pyrite-type PtAs₂; GGA-PBE; bulk modulus K 136 GPa [measured: bulk modulus = 224 GPa (cubic pyrite, powder, synchrotron X-ray diffraction in diamond anvil cell)]
monoclinic LiNbO₃ (P2₁/c, #14), uniaxially strained by -2.25% along [100]; PET-OMAD-S (machine-learned potential); mean atomic volume 11.8 Å³ per atom [measured: unstrained LiNbO3 (R3c): volume = 10.61 Å³/atom (293 K, diffraction)]
PbSi5 (P3m1), +1.2% uniaxial strain along [0001]; GGA-PBEsol; lattice parameter a 3.977 Å; cell parameter along the c axis 10.01 Å; calculated density 4.211 g/cm3; nearest-neighbor distance averaged over all atoms 2.404 Å; shortest Si–neighbor distance in the first coordination shell 2.347 Å; maximum first-shell Si–neighbour separation r_max 2.669 Å
B2Al2P3As (Amm2); PET-OMat-S (machine-learned potential); wavenumber of the lowest-lying optical phonon at the Brillouin zone centre (negative if imaginary) 100.7 1/cm
rhombohedral ordered Ga₀.₅Al₀.₅P (R3m, #160); GGA-PBEsol (remark: without LO-TO splitting); ω_max(Γ) 457 1/cm
In2CuSn (Fm-3m); MACE-MPA-0 (machine-learned potential); wavenumber of the lowest-lying optical phonon at the Brillouin zone centre (negative if imaginary) 16.08 1/cm
hexagonal W₂Mn₃Si (P6₃/mmc, #194), non-spin-polarized; AM05; density of states within about 0.4 eV of the Fermi energy 1.542 states/eV per atom; energy difference ΔE with respect to the ferromagnetically initialised state 61.17 meV per Mn atom
cubic MnZn (Pm3̄m, #221); GGA-PBEsol; lattice parameter a 2.941 Å; calculated density 7.858 g/cm3; nearest-neighbor distance averaged over all atoms 2.547 Å [measured: a = 3.07 Å (diffraction)]
rhombohedral BaTiO3 (R3m), -1.5% biaxial strain in the (0001) plane; PBE0; theoretical min. direct gap 4.590 eV [measured: unstrained BaTiO3 (P4mm): smallest direct gap = 3.05 eV (298 K, optical absorption)]
monoclinic BiFe₂SbO₆ (Cm, #8), biaxial ε_∥ = -1%, (100) plane; GGA-PBE; net magnetization 0.99 μB per atom
MgGa2S2Se2 (C2); GGA-PBE; harmonic mean of the directional hole effective masses 0.494 m_e
orthorhombic Pb₃TiZr₂O₉ (Cmmm, #65); r²SCAN; lattice parameter a 5.801 Å; lattice parameter b 17.49 Å; cell parameter along the c axis 4.073 Å; calculated density 8.005 g/cm3; nearest-neighbor distance averaged over all atoms 2.117 Å; shortest O–neighbor distance in the first coordination shell 1.947 Å
ScSbSe₂Te, 2D slab, +0.5% in-plane biaxial strain; MACE-MPA-0 (machine-learned potential); wavenumber of the lowest-lying optical phonon at the Brillouin zone centre (negative if imaginary) 53.43 1/cm
trigonal ordered ZnS₀.₈₇₅Se₀.₁₂₅ (P3m1, #156), biaxial ε_∥ = +1.5%, (0001) plane; GGA-PBE; relative change in the (0001) interplanar spacing -0.874 %
PbSi (Pm-3m); PET-OMAD-S (machine-learned potential); mean atomic volume 23.0 Å³ per atom
BiSb₅Te₉, 2D slab; PBE+D3(BJ); conduction band minimum below the vacuum level 4.40 eV